Calculated properties

[PBE+U] Cs2RbMnF6 in I4/mmm: lattice constant a = 6.540 Å, lattice constant c = 9.697 Å
[LAK] Ni3Si in Pm-3m (remark: doubtful): density of states within about 0.2 eV of the Fermi level = 0.516 states/eV per atom
[DFT (PBEsol)] Zn2AsF in R3m, at 10 GPa: volume = 14.0 Å³/atom
[PET-OMAD-S (machine-learned potential)] NbSi5C3Ge3 in P3m1: formation energy = 0.28 eV/atom
[rVV10] Ge2Sc2Te5 in P-3m1, biaxial ε_∥ = -1.2%, (0001) plane: energy relative to the unstrained cell = 2.196 meV/atom, mean in-plane stress, positive in tension = -0.998 GPa
[PET-MAD-S 1.6 (machine-learned potential)] wurtzite BP: volume = 11.7 Å³/atom; vs expt.: BP (F-43m): volume 11.77 Å³/atom (diffraction)
[PET-OMAD-S (machine-learned potential)] TaMoN2 in P3m1: elastic constant C44 = 229.4 GPa, Poisson's ratio (Hill average) = 0.241, longitudinal speed of sound in a polycrystal = 7.009 km/s, transverse speed of sound in a polycrystal = 4.093 km/s, elastic Debye temperature = 622.8 K
[PBEsol+D3] α-cristobalite-like CO2 in P41212, -3.6% biaxial strain in the (001) plane, other dimensions held: hole mass (harmonic mean over directions) = 1.345 m_e
[DFT (PBEsol)] Cd3SiO5 in P4/nmm, +0.5% biaxial strain in the (001) plane: volume = 13.0 Å³/atom
[r2SCAN meta-GGA] TaNbHfN3 in Amm2: volume = 11.1 Å³/atom
[DFT (PBEsol)] Ru3OsSb8 in C2/m: formation energy = -0.20 eV/atom
[r2SCAN meta-GGA] Sn3PbBa2O9 in P4/mmm, +1% [100] uniaxial strain: lattice constant c = 12.32 Å, density = 7.748 g/cm³, mean distance to the nearest neighbour = 2.225 Å, shortest distance from O to its first shell of neighbours = 2.026 Å, longest distance from O to its first shell of neighbours = 2.080 Å, mean transverse strain = -0.241 %
[DFT (PBE)] MgZn2O3 in P-3m1: volume = 10.0 Å³/atom
[r2SCAN meta-GGA] TaGeSi in I4mm, +1% [110] uniaxial strain: calculated band gap = 0.00 eV; vs expt.: unstrained TaGeSi (phase not stated): band gap 0 eV (metallic, no gap)
[SevenNet-l3i5 (machine-learned potential)] TaLuO4 in P-4m2: lowest optical phonon at the zone centre (negative if imaginary) = -158.4 cm⁻¹
[r2SCAN meta-GGA] InAl2As3 in I-4m2: calculated band gap = 1.58 eV
[DFT (PBEsol)] Zr2LaBaO6 in Fm-3m (remark: doubtful): density of states within about 0.2 eV of the Fermi level = 0.365 states/eV per atom
[DFT (PBEsol)] L12 Ir3Nb: density = 19.00 g/cm³, mean distance to the nearest neighbour = 2.745 Å, lattice constant a = 3.882 Å, mean distance from the Ir site to its 12 nearest neighbours = 2.745 Å; vs expt.: density 18.8 g/cm³ (L12), a = 3.893 Å (diffraction)
[HSE06@PBE] M'-YTaO4 in P2/c, -2.25% biaxial strain in the (001) plane: calculated band gap = 5.97 eV; vs expt.: unstrained YTaO4 (P2/c): band gap 5.1 eV (powder, absorption edge and luminescence excitation)
[DFT (PBEsol)] V6Na3N11 in P4bm, biaxial ε_∥ = +2.4%, (100) plane: calculated band gap = 0.81 eV
[PBE+D3(BJ)] GaIn5Te2Se4 in P3m1: formation energy = -0.39 eV/atom
[r2SCAN meta-GGA] Tl2SeBr6 in Fm-3m: density = 5.655 g/cm³, mean distance to the nearest neighbour = 2.824 Å, lattice constant a = 10.43 Å, mean distance from the Tl site to its 12 nearest neighbours = 3.689 Å
[DFT (PBE)] ordered Ga0.5Al0.5N in P3m1, biaxial ε_∥ = -1%, (0001) plane: strain normal to the (0001) plane = 0.479 %
[DFT (PBE)] HfAl2CdO6 in P-3m1, biaxial ε_∥ = +1.5%, (0001) plane (remark: without LO-TO splitting): highest zone-center phonon frequency = 915 cm-1
[r2SCAN meta-GGA] Al4As3Sb in Cm: calculated band gap = 1.54 eV
[DFT (PBE)] Al2Ga2ScN5 in P1: mean electron effective mass = 0.41 m_e
[LAK] AlTiNbC in P-3m1: density of states within about 0.4 eV of the Fermi level = 0.308 states/eV per atom
[DFT (PBEsol)] FeRuBi2O6 in R3, biaxial ε_∥ = -1%, (11-20) plane: volume = 12.0 Å³/atom
[PET-OMat-S (machine-learned potential)] CuIr2 in I4/mcm (remark: without LO-TO splitting): highest zone-center phonon frequency = 435 cm-1
[DFT (PBEsol)] InAgLi2 in F-43m: volume = 17.0 Å³/atom; vs expt.: volume 17.74 Å³/atom (diffraction)
[optB88-vdW] Zn3Y in Fm-3m, at 3 GPa: density of states within about 0.2 eV of the Fermi level = 0.280 states/eV per atom, mean Fermi velocity = 8.858 10⁵ m/s
[PBE+D3(BJ)] AgLiCS3 in Cc: calculated smallest direct gap = 1.555 eV